Within PET-MAD-S 1.6+D3(BJ) (machine-learned potential), orthorhombic YInAl₂N₄ in Pmm2 is found to have a V/N of 10.9 Å^3/atom.
monoclinic SnSi₃C₂Ge₂ in Pm (pressurized to 20 GPa) was studied in GFN1-xTB (tight binding), where its DOS near EF (about ±0.2 eV) equals 0.209 states/eV per atom.
GaAlAs2 in P3m1 was studied in DFT-r2SCAN, where its orientationally averaged effective hole mass (harmonic average) equals 0.227 m_0.
orthorhombic TiNbSi₄ in Amm2 was studied in DFT-PBE (remark: without LO-TO splitting), where its highest optical phonon frequency at Γ equals 447 cm^-1.
trigonal GaAlP₂ in P3m1 was studied in SevenNet-l3i5+D3(BJ) (machine-learned potential), where its compression modulus equals 87 GPa.
Ba4PbTi5O15 in P4/mmm (+1.5% biaxial strain in the (001) plane) was studied in DFT-PBE, where its energy relative to the unstrained structure equals 5.147 meV/atom and its average of the two in-plane principal stresses (tension taken as positive) equals 4.302 GPa.
Within PET-OMAD-S (machine-learned potential), monoclinic ZnHg₃S₄ in Cm is found to have an enthalpy of formation of -0.33 eV per atom.
AsTaS4 in Cmmm was studied in DFT-PBEsol, where its enthalpy of formation equals -0.45 eV per atom.
Within PET-MAD-S 1.6 (machine-learned potential), beta-AlNi (under biaxial strain of +1.5% in the (111) plane) is found to have a V/N of 12.0 Å^3/atom. Experiment gives unstrained AlNi (Pm-3m) a volume of 11.96 Å³/atom (diffraction).
Within DFT-PBE, SiGeC14 in Imm2 (-0.75% biaxial strain in the (100) plane) is found to have an a-axis length of 5.388 Å, a unit-cell edge length b of 5.417 Å, a lattice parameter c of 7.709 Å, a theoretical density of 3.969 g/cm³, a mean nearest-neighbour (NN) spacing of 1.593 Å and a shortest bond length from Si to its first coordination sphere of 1.748 Å.
PbZn5Se6 in P3m1 was studied in DFT-PBE, where its calculated minimum vertical band gap equals 1.036 eV.
monoclinic GaAlO₃ in Cm was studied in DFT-PBE, where its electron effective mass m* equals 0.31 m_0.
α-elemental tantalum (pressurized to 8 GPa) was studied in DFT-PBEsol, where its a-axis length equals 3.243 Å, its theoretical density equals 17.61 g/cm³, its mean nearest-neighbour (NN) spacing equals 2.809 Å, its shortest bond length from Ta to its first coordination sphere equals 2.809 Å, its maximum first-shell Ta–neighbour separation r_max equals 2.809 Å and its change in cell volume equals -3.594 %. As measured, Ta (bcc, Im-3m) at ambient pressure has a = 3.3 Å (298 K). As measured, Ta (cubic, Im-3m) at ambient pressure has a density of 16.6 g/cm³.
monoclinic KCrAs₂O₇ in C2 (under biaxial strain of -4.5% in the (001) plane, other dimensions fixed) was studied in DFT-PBEsol, where its electron effective mass m* equals 0.68 m_0.
Within vdW-DF-cx, tetragonal lead(II) titanate (under biaxial strain of -2.4% in the (110) plane) (remark: doubtful) is found to have an electron effective mass m* of 0.86 m_0.
Within rigid-ion Morse (force field), tetragonal MgZnO₂ in P4/mmm (uniaxial strain ε = -2.4% along [110]) is found to have a V/N of 9.2 Å^3/atom.
Within rev-vdW-DF2, monoclinic MnPTe₃ in C2/m is found to have a V/N of 26.2 Å^3/atom.
trigonal SnSi₅C₄Ge₂ in P3m1 (under biaxial strain of +0.5% in the (101̄0) plane) was studied in GFN1-xTB (tight binding), where its V/N equals 15.2 Å^3/atom.
Within DFT-PBE, In4P3As in Amm2 is found to have an orientationally averaged effective hole mass (harmonic average) of 0.087 m_0.
hexagonal MoReS₄ in P6̄m2 was studied in rVV10, where its net magnetic moment μ equals 0.10 μB/atom.
cubic La₃YC in Pm3̄m was studied in PET-MAD-S 1.6 (machine-learned potential), where its V/N equals 30.3 Å^3/atom.
Within DFT-PBE, hexagonal Mg₂Ni (pressurized to 15 GPa) is found to have a change in cell volume of -15.01 %.
monoclinic Mo₄HgPb in C2/m (pressurized to 6 GPa) was studied in SevenNet-l3i5 (machine-learned potential), where its V/N equals 17.4 Å^3/atom.
orthorhombic Cs₂Sn₂Cl₃Br₃ in Pmm2 (under biaxial strain of +1.2% in the (001) plane) was studied in PET-OMAD-S (machine-learned potential), where its energy relative to the unstrained structure equals 1.113 meV/atom and its average of the two in-plane principal stresses (tension taken as positive) equals 0.405 GPa.
Within DFT-PBEsol, trigonal In₃GaAl₂N₆ in P3m1 is found to have a calculated minimum vertical band gap of 0.354 eV.
Co4Ni3Cu in Pmmm was studied in DFT-r2SCAN, where its DOS near EF (about ±0.2 eV) equals 0.687 states/eV per atom, its degree of spin polarisation around EF equals -60.04 % and its largest local magnetic moment (spin contribution) equals 1.942 μ_B.
Within DFT-PBE, Y2Fe14Ga3C2 in C2/m is found to have an enthalpy of formation of -0.15 eV per atom.
hexagonal NaNbO₂ in P6₃/mmc was studied in optB88-vdW, where its single-crystal elastic constant C33 equals 257.1 GPa and its single-crystal elastic constant C44 equals 83.65 GPa.
Within vdW-DF-cx, a sheet of ZrSeTe (-3% biaxial strain in its plane) is found to have a DOS near EF (about ±0.2 eV) of 0.320 states/eV per atom, an energy relative to the unstrained structure of 15.27 meV/atom and an average in-plane stress σ2D (+ tensile, − compressive) of -1.899 N/m.
tetragonal TiNiGe in P4/nmm was studied in MACE-MPA-0 (machine-learned potential), where its minimum optical phonon frequency ω_min at the Γ point (imaginary modes negative) equals 115.5 cm^-1.
low quartz (silicon(IV) oxide) (under biaxial strain of +1% in the (0001) plane) was studied in non-SCC DFTB (tight binding), where its V/N equals 12.5 Å^3/atom. In the lab, unstrained SiO2 (P3121) shows a volume of 12.62 Å³/atom (diffraction).
sulvanite copper niobium sulfide in P4̄3m (uniaxial ε_[001] = +2%, ε⊥ = 0) was studied in DFT-PBEsol, where its calculated energy band gap equals 1.59 eV.